DFT results

manganese monosulfide (P3m1, No. 156) by r²SCAN → computed energy gap 2.2 eV
LuThPd2 (Pmma, No. 51) by r²SCAN → total magnetic moment per atom 0.0 μ_B/atom
RbCu2Cl3 (Cmc21, No. 36) by HSE06 → total magnetic moment per atom 0.0 μ_B/atom
K2CuVSe4 (Fddd, No. 70) by GGA-PBE → V/N 29 Å^3/atom [observed: volume = 27.39 Å³/atom (293 K, diffraction)]
AgAs2O6 (C2/m, No. 12), double counting: following, kelvin: 600 by PBEsol+DMFT at 600 K, paramagnetic → DMFT band gap in the paramagnetic phase 2.0 eV, largest long-time local moment (z component, paramagnetic DMFT) 0.8 μ_B, max. local √⟨m_z²⟩ (DMFT) 0.90 μ_B
ThGeOTe2 (R-3m) by r2SCAN+rVV10 → theoretical density 7.22 g cm⁻³, E_coh 5.27 eV/atom, electronic DOS g(E_F) 0.233 per eV per atom
Cu3O4 (Pnnm, No. 58) by r²SCAN → enthalpy of formation -0.6 eV/atom
TaNb3S2 (P4mm, No. 99) by r2SCAN+rVV10 → computed energy gap 0.0 eV